Computed values

## ScTi3N4 [Cmmm]
r2SCAN results
ΔHf: -2.0 eV/atom

## Tl2BiSbTe4 [P2/m], (001) surface
r2SCAN+rVV10 results
surface energy σ: 0.3 J/m²

## RhPS [P213]
r2SCAN+rVV10 results
remark: the crystal is unstable
energy change ΔE on losing sulfur as a solid: 1.03 eV per S atom

## CaPo [Fm-3m], (100) surface
r2SCAN+rVV10 results
surface energy σ: 0.4 J/m²

## Ce2Mn3Cu9As7 [P-6]
r2SCAN results
ρ_calc: 7.55 g/cc
energy relative to competing phases: 26 meV atom⁻¹
cohesive energy (E_coh): 3.93 eV/atom
DOS at the Fermi level: 0.06 per eV per atom

## Ac2IrBr [R-3m]
r2SCAN results
ρ_calc: 8.96 g/cc
energy relative to competing phases: -104 meV atom⁻¹
cohesive energy (E_coh): 5.25 eV/atom
DOS at the Fermi level: 0.26 per eV per atom

## dicobalt boride [I4/mcm], double counting: fixed, kelvin: 600
r2SCAN+DMFT at 600 K with a fixed double counting results
magnetic-ion contribution to the states at the poorer edge of the DMFT gap (0 if there is no gap or a wide band sets it): 0.00 %

## Ti4CuN2 [Cmcm]
r2SCAN results
magnetic moment per atom: 0.0 μB per atom

## molybdenum(III) metaphosphate [Cc]
r2SCAN+U results
volume: 13 Å³ per atom
observed: volume 12.89 Å³/atom (diffraction)

## Ta3Co3C [Fd-3m]
r2SCAN results
magnetic moment per atom: 0.6 μB per atom

## BaSiN2 [Cmce]
AFQMC on the volume (with the RPA's size correction) results
B_AFQMC: 100.4 GPa
V_AFQMC: 15.10 Å³ per atom
ΔV/V (AFQMC − DFT): -0.9 %
observed: volume 15.09 Å³/atom (150 K, diffraction)

## Cs2As3 [Fmmm]
r2SCAN results
magnetic moment per atom: 0.0 μB per atom

## Cu3Co3Te2O12 [R-3]
r2SCAN+U results
magnetic moment per atom: 0.0 μB per atom

## Ag4As2O5 [Pnna]
r2SCAN results
ρ_calc: 6.37 g/cc
energy relative to competing phases: 106 meV atom⁻¹
cohesive energy (E_coh): 3.54 eV/atom

## FeAlSi2 [Cmcm]
r2SCAN results
bulk modulus B0: 164 GPa

## CdMnS2 [P3m1]
r2SCAN results
ρ_calc: 4.10 g/cc
energy relative to competing phases: 19 meV atom⁻¹
cohesive energy (E_coh): 3.50 eV/atom

## NiPt4(100) slab [I4/m]
r2SCAN results
surface energy σ: 2.0 J/m²

## AgCdAlTe3 [Cm]
r2SCAN+rVV10 results
ρ_calc: 5.50 g/cc
energy relative to competing phases: 20 meV atom⁻¹
cohesive energy (E_coh): 3.04 eV/atom

## Ti2Pd2Cu [Cmcm]
r2SCAN results
remark: the magnetic order is undecided
magnetic moment per atom: 0.0 μB per atom

## AsTe5 [Cmmm]
r2SCAN+rVV10 results
bulk modulus B0: 51 GPa

## Mn7Fe(100) slab [Fm-3m]
r2SCAN results
surface energy σ: 1.9 J/m²

## monoclinic indium tantalate
r2SCAN results
theoretical electronic band gap: 4.2 eV

## TlCrO3 [Pnma]
r2SCAN results
net magnetization per magnetic atom after relaxation of the spin directions: 0.00 Bohr magnetons

## TiV3O9 [Cc]
r2SCAN+U results
remark: the magnetic order is undecided
magnetic moment per atom: 0.1 μB per atom

## LiAg4F5 [I4], (130) surface
r2SCAN+rVV10 results
surface energy σ: 0.6 J/m²

## HfV2Ga4 [I4/mmm], (101) surface
r2SCAN results
surface energy σ: 1.5 J/m²

## ThP [Fm-3m]
r2SCAN results
bulk modulus B0: 117 GPa
observed: bulk modulus 137 GPa (high-pressure X-ray diffraction)

## ScCu2Si2 [I4/mmm]
r2SCAN results
ρ_calc: 5.23 g/cc
energy relative to competing phases: -35 meV atom⁻¹
cohesive energy (E_coh): 4.76 eV/atom
DOS at the Fermi level: 0.20 per eV per atom

## PuGa5 [I4/mmm]
r2SCAN results
volume: 19 Å³ per atom

## Ni2Ge3O8 [Cmce]
r2SCAN+U results
shear elastic modulus: 87 GPa
elastic modulus (E): 224 GPa

## Bi3Cu2Sb3O14 [R-3m]
r2SCAN results
volume: 13 Å³ per atom

## TiSn2O6 [P42/mnm]
a learned potential, quasi-harmonic to first order, on a structure that the potential relaxed and DFT didn't results
MLIP-predicted c-axis CTE at room temperature: 4.6 10⁻⁶/K